First-principles data

crystal  space group  case  method  remark  result  expt.
monoclinic Be15PtSe16  C2/m, No. 12  -  r²SCANh  -  total magnetic moment per atom 0.00 μB/atom  -
monoclinic La2Sc2SnGeO  C2/m, No. 12  -  r2SCAN meta-GGA  -  B0 77 GPa  -
quadruple perovskite YCu3Fe4O12  Im-3, No. 204  -  r²SCAN+U  -  shear elastic modulus 102 GPa; E 264 GPa  -
Ba2Ru3O10  C2/m  neutral O vacancy  r2SCAN meta-GGA  -  net magnetic moment of the vacancy supercell relative to the pristine supercell 0.25 Bohr magnetons  -
tetragonal Sc4Rh3Sn  P4/mmm, No. 123  -  r2SCAN meta-GGA  -  B0 116 GPa  -
orthorhombic NaBaB6Se  C2221, No. 20  -  r2SCAN meta-GGA  -  total magnetic moment per atom 0.00 μB/atom  -
tetragonal SrCu16Be7SnSi7Te32  P-42m, No. 111  -  r²SCAN, harmonic  -  lowest Γ-point optical phonon frequency (r2SCAN, negative if imaginary) -11 1/cm; highest Γ-point phonon frequency without LO-TO splitting (r2SCAN) 479 1/cm; lowest wavenumber of the cell-doubling phonons calculated with r2SCAN (negative if imaginary) -9 1/cm; largest imaginary phonon frequency (r2SCAN, given as negative, 0 if none) -11 1/cm; maximum phonon frequency (r2SCAN) 480 1/cm  -
Mo4Tc4Ge8Si8H  P1  no spin  r2SCAN meta-GGA  -  calculated density 7.40 g cm⁻³; energy of cohesion 4.97 eV per atom; electronic DOS g(EF) 0.172 per eV per atom  -
Zn2VF6  P42/mnm  (110) surface  r²SCAN+U  -  ionization potential (IP) 4.66 eV  -
Hg3Zn3Se4S2  I-42d  -  r²SCAN+rVV10  -  cell volume per atom 24.3 Å³/atom  -
orthorhombic LaInO3  Pnma, No. 62  H interstitial defect (H_{i})  r2SCAN meta-GGA  -  ΔV on adding one H atom 12.9 Å³; net spin moment change of the simulation cell after inserting one hydrogen atom 0.00 Bohr magnetons  -
Zr2AlN MAX phase  -  neutral N vacancy defect (Vac_{N})  r2SCAN meta-GGA  -  net magnetic moment of the vacancy supercell relative to the pristine supercell 0.00 Bohr magnetons  -
monoclinic CuVO2(001) surface  C2/m, No. 12  on: cation  r²SCAN+U  with the H2O split  Ead of H2O on a metal(loid) cation -1.34 eV; adsorption energy difference (CO minus H2O) at a metal or metalloid cation site -0.36 eV  -
MgTi36InSi16N18  Pm  -  r2SCAN meta-GGA  -  total magnetic moment per atom 0.00 μB/atom  -
Mg3Pt3Ru4Ir2O24  Immm  -  r2SCAN meta-GGA  -  maximum atomic magnetic moment μ_max 0.56 Bohr magnetons; magnetization 0.00 T; E(lowest non-FM order) − E(FM) -27.7 meV per magnetic atom  -
orthorhombic MgPtGa2(010) surface  Cmcm, No. 63  -  r2SCAN meta-GGA  -  electron work function 3.48 eV  -
cubic Ca4Ga6O13  I-43m, No. 217  -  HSE06 hybrid DFT  -  computed smallest direct band-gap energy Eg,dir 4.90 eV; computed Eg^SOC 4.80 eV; calculated density 3.58 g cm⁻³; decomposition energy (negative if stable) 34 meV per atom  -
orthorhombic CoPt  Pmma, No. 51  -  r2SCAN meta-GGA  -  cell volume per atom 13.4 Å³/atom  CoPt (P4/mmm): volume 13.34 Å³/atom (diffraction)
alpha-SrSiO3  -  H interstitial defect (H_{i})  derived from HSE06, and from the study of a defect (r²SCAN, against HSE06's band edges)  -  E_form(H⁺) at the H donor level 2.17 eV  -
tetragonal Sr3Cu2Al2O5Se2  I4/mmm, No. 139  -  r2SCAN meta-GGA  -  shear elastic modulus 64 GPa; E 160 GPa  -
rhombohedral Mg3V2O8(11-20) surface  R-3m, No. 166  -  r2SCAN meta-GGA  -  surface energy γ 1.24 J m-2  -
tetragonal FeCoAl2(310) surface  I4/mmm, No. 139  -  r2SCAN meta-GGA  -  electron work function 4.31 eV  -
monoclinic Ba2Gd3Bi3TeO13  C2/m, No. 12  -  r2SCAN meta-GGA  -  cell volume per atom 22.4 Å³/atom  -
orthorhombic TlGaCl6  P21212, No. 18  -  HSE06 hybrid DFT  -  computed energy gap 2.10 eV  -
cubic PtZnSi  F-43m, No. 216  -  r²SCAN, harmonic  -  lowest Γ-point optical phonon frequency (r2SCAN, negative if imaginary) 190 1/cm; highest Γ-point phonon frequency without LO-TO splitting (r2SCAN) 237 1/cm; lowest wavenumber of the cell-doubling phonons calculated with r2SCAN (negative if imaginary) 35 1/cm; largest imaginary phonon frequency (r2SCAN, given as negative, 0 if none) 0 1/cm; maximum phonon frequency (r2SCAN) 282 1/cm; first moment of the normalized r2SCAN phonon density of states 167 1/cm  -
Ba3HfO5  P4/nmm  -  r2SCAN meta-GGA  -  cell volume per atom 19.0 Å³/atom  -
rhombohedral Cu3WAsSe3  R3m, No. 160  -  HSE06 hybrid DFT  -  computed smallest direct band-gap energy Eg,dir 2.01 eV; computed Eg^SOC 1.46 eV  -
cubic NdPaO4  Fd-3m, No. 227  -  r2SCAN meta-GGA  -  calculated density 8.84 g cm⁻³; decomposition energy (negative if stable) 21 meV per atom  -
Al3SbTe6  P-31c  (21-30) surface  r²SCAN+rVV10  may be polar  surface energy γ 0.32 J m-2  -
monoclinic NaV8S10  Pm, No. 6  -  r2SCAN meta-GGA  -  cell volume per atom 17.4 Å³/atom  -
orthorhombic MgZnAlO2(BO3)  Pbam, No. 55  (101) face  GGA-PBEsol  -  surface energy γ 1.24 J m-2  -
triclinic Li10Mg9Ta4O24  P1, No. 1  -  r2SCAN meta-GGA  -  cell volume per atom 9.5 Å³/atom  -